DFT results

CaHgPH in R-3m by r2SCAN meta-GGA -> calculated minimum direct band gap 0.870 eV
W2Mo2S5Te3 in P3m1 by vdW-DF-cx (remark: doubtful: the gap is so narrow that the bands may be crossed or inverted) -> calculated minimum direct band gap 0.760 eV
SnF4 in C2/c by B3LYP -> calculated minimum direct band gap 5.066 eV
Cl in Pbca, at a pressure of 4 GPa by HSE12s -> calculated minimum direct band gap 3.734 eV, direction-averaged hole mass mh (harmonic mean) 1.888 m_0
α-quartz SiO₂ by RS-DDH -> calculated minimum direct band gap 10.45 eV [experiment: SiO2 (P42/mnm): optical gap 8.75 eV (single crystal, 290 K, optical absorption threshold)]
Sr2MoCdO6 in Fm-3m by M06-HF -> calculated minimum direct band gap 10.54 eV
zinc tantalum niobium oxide (Zn₄TaNbO₉) in P3c1 by WC -> calculated minimum direct band gap 2.913 eV
C₂₆H₁₀F₄S₄ in P2₁/c, at a pressure of 1 GPa by GAM -> calculated minimum direct band gap 2.063 eV